Simulation summary

formula & space group & system & method & remark & result & experiment \\
\hline
beta-Ge3N4 & P63/m & - & BEEF-vdW & - & theoretical band gap 1.80 eV & - \\
lanthanum copper oxyselenide & P4/nmm, #129 & - & revPBE+D3 & - & volume 17.3 Å^3/atom & volume 18.19 Å³/atom (diffraction) \\
manganese phosphorus trisulfide & C2/m, #12 & - & BEEF-vdW & in its own antiferromagnetic order & magnetic moment 0.00 μB per atom & - \\
gadolinium scandate & Pnma, #62 & - & PBE0 & of the electrons alone, at long wavelengths & refractive index (RI) 2.05; birefringence magnitude 0.0499 & GdScO3 (Pnma): refractive index 2.17 (film, ellipsometry at 400 nm) \\
BaTi4O9 & Pmmn & on the r2SCAN+rVV10 structure & DFT (r2SCAN) & of the electrons alone, at long wavelengths & refractive index (RI) 2.28; birefringence magnitude 0.0775 & refractive index 2.44 (orthorhombic, at 589 nm, greatest principal value) \\
cesium thiocyanate & Pnma, #62 & - & DFT (r2SCAN) & - & ΔH_f -0.56 eV/atom & formation enthalpy -50 kcal/mol (298 K, thiocyanate) \\
Be3Mn4Si3O12S & P-43n & - & hybrid DFT (HSE06) & - & spin moment per Mn atom 4.11 Bohr magnetons & - \\
alpha-magnesium hydride & - & - & DFT (r2SCAN) & - & unit-cell edge length a 4.484 Å; cell length c 2.997 Å & a = 4.517, c = 3.021 Å (rutile, 298 K) \\
RbH3Se2O6 & P2_12_12_1, #19 & - & HSE06+D3 & - & unit-cell edge length a 5.891 Å; b 6.220 Å; cell length c 17.646 Å & a = 5.899, b = 6.243, c = 17.909 Å (diffraction, on the paper's own axes) \\
rutile osmium dioxide & - & - & LAK & - & ΔH_f -1.21 eV/atom & formation enthalpy -294.6 kJ/mol (tetragonal, 298 K) \\
antifluorite Rb2S & Fm-3m & - & optB86b-vdW & - & theoretical smallest direct gap 2.32 eV & - \\
NiLu & Pnma, #62 & - & r2SCAN0 & - & ΔH_f -0.32 eV/atom & formation enthalpy -95 kJ/mol (give or take 0.023, by high-temperature direct synthesis calorimetry) \\
GaTi2 & P6_3/mmc, #194 & - & LAK & - & volume 16.8 Å^3/atom & volume 16.15 Å³/atom (diffraction) \\
bismuth zinc oxyborate & Pba2, #32 & - & DFT (r2SCAN) & - & compression modulus 103 GPa & - \\
A15 IrNb3 & - & - & vdW-DF-cx & - & magnetic moment 0.00 μB per atom & - \\
orthorhombic silicon phosphide & Cmc2_1, #36 & - & DFT (r2SCAN) & - & ΔH_f -0.19 eV/atom & formation enthalpy -62 kJ/mol (298 K, relative to white phosphorus) \\